PBEsol predicts that Ga3AlP4 [Cm, #8] ((010) in-plane biaxial strain of +1%) has a hole mass (harmonic mean over directions) of 0.243 m_e, an energy relative to the unstrained cell of 2.136 meV/atom and a mean in-plane stress, positive in tension of 1.790 GPa. PBEsol gives MgZn4O5 [R-3m] a calculated smallest direct gap of 1.322 eV. In the lab, Zn0.8Mg0.2O (alloy, Fm-3m) shows a smallest direct gap of 4.73 eV (film, abstract says band gap). PET-OMAD-S+D3(BJ) (machine-learned potential) gives W4Se5Te3 [P3m1] (-1.2% biaxial strain in the (0001) plane) an energy relative to the unstrained cell of 4.289 meV/atom and a mean in-plane stress, positive in tension of -2.794 GPa. PBEsol predicts that LuPtBi [P-43m] has a formation energy of -0.73 eV per atom. r2SCAN predicts that wurtzite indium antimonide (remark: doubtful: so small a gap may close between the k-points) has a calculated band gap of 0.05 eV. Experimentally, InSb (sphalerite, F-43m) has a band gap of 0.17 eV (300 K, direct). PBEsol gives RbScRu2O6 [I-42m] a density of states within about 0.2 eV of the Fermi level of 0.597 states/eV per atom. PBE predicts that Mg2Zn2SeTe3 [Pmm2, #25] (applied [001]–[010] shear of +1.8%) has a mean distance to the nearest neighbour of 2.629 Å, a shortest distance from Se to its first shell of neighbours of 2.576 Å and a longest distance from Se to its first shell of neighbours of 2.601 Å. PW91 gives TaNb4N5 [P-6m2, #187] ((0001) in-plane biaxial strain of +0.5%) a density of states within about 0.2 eV of the Fermi level of 0.108 states/eV per atom. optB88-vdW predicts that Fe7Mn [Cmmm, #65] has a net magnetic moment of 2.01 μB per atom. r2SCAN gives Pb2TiHfO6 [Pmm2, #25] (remark: doubtful: it includes the strain energy of another functional's geometry) a formation energy of -2.70 eV per atom. PBE+D4 predicts that c-boron nitride (+1.5% strain applied along the [111] axis) has an energy relative to the unstrained cell of 3.809 meV/atom and a uniaxial stress, positive in tension of 14.12 GPa. PBE predicts that TaNbO5 [P2/m, #10] (at a pressure of 20 GPa) has a mean electron effective mass of 0.98 electron masses. HSE06@PBE predicts that an isolated sheet of BiSbTe3 has an electron affinity of 4.08 eV. PBE0@PBE predicts that BaBrI [P3m1, #156] has a calculated band gap of 5.66 eV. In the lab, BaBrI (Pnma) shows a band gap of 5.58 eV (measured exciton peak). PBEsol gives BiMn2SbO6 [R3, #146] (ferromagnetically ordered) a volume of 12.1 Å³ per atom. optB88-vdW predicts that TaWRu3Co3 [P4mm] (+0.75% biaxial strain in the (001) plane) has a density of states within about 0.2 eV of the Fermi level of 0.900 states/eV per atom, an energy relative to the unstrained cell of 2.104 meV/atom and a mean in-plane stress, positive in tension of 2.845 GPa. PET-MAD-S 1.6+D3(BJ) (machine-learned potential) gives TiSn2S4Se2 [P-3m1, #164] ((0001)-plane biaxial strain: +1.6%, cell clamped out of plane) an energy relative to the unstrained cell of 5.662 meV/atom and a mean in-plane stress, positive in tension of 2.404 GPa. rigid-ion Morse (force field) gives SrCaZr2O6 [P4/mmm] a lowest optical phonon at the zone centre (negative if imaginary) of -176.2 cm⁻¹. PBEsol gives W3GeSi5 [Fmm2] (at 12 GPa) a density of states within about 0.2 eV of the Fermi level of 0.083 states/eV per atom. PET-MAD-S 1.6+D3(BJ) (machine-learned potential) gives zinc silicon nitride [R3m, #160] ((0001) in-plane biaxial strain of +0.8%) a volume of 10.4 Å³ per atom. PBE+D3(BJ) gives zinc-blende cadmium selenide [F-43m, #216] a calculated band gap of 0.56 eV. Experiment gives it a band gap of 1.7 eV (sphalerite, 300 K, direct). HSE06@PBE gives ZrSi2N4 [P21/m] a calculated band gap of 3.26 eV. PBE+U gives LiFe2P2O8 [Cm, #8] a lattice constant a of 8.137 Å, a lattice constant b of 5.413 Å, a lattice constant c of 6.395 Å and a β of the conventional cell of 91.20 °. MACE-MPA-0 (machine-learned potential) gives W2PtAl5 [P4/mmm] a volume of 15.1 Å³ per atom.